First-principles data

1. RbLiZnO2 in I-4m2: DFT (PBEsol) V/N 13.8 Å^3/atom
2. HgMn3S2Te2 in Cm, No. 8: HISS V/N 27.6 Å^3/atom
3. TiTaRu4Al2 in P4/mmm, No. 123: hybrid DFT (HSE06) V/N 14.0 Å^3/atom
4. Ir3Ru in P4/mmm: DFT (LDA) V/N 13.7 Å^3/atom
5. TiCoSi in P4/nmm, No. 129, at 10 GPa: r2SCAN+rVV10 V/N 12.4 Å^3/atom
6. Sb4SSeTe4 in Cm, No. 8: rVV10 V/N 31.5 Å^3/atom
7. Ga2S3 (gallium(III) sulfide) in Cmc2_1, No. 36: rVV10 V/N 20.8 Å^3/atom [lab value: Ga2S3 (Cc): volume 21.34 Å³/atom (294 K, diffraction)]
8. TiNi2Pt2 in C2/m, No. 12: DFT (PBEsol) V/N 13.2 Å^3/atom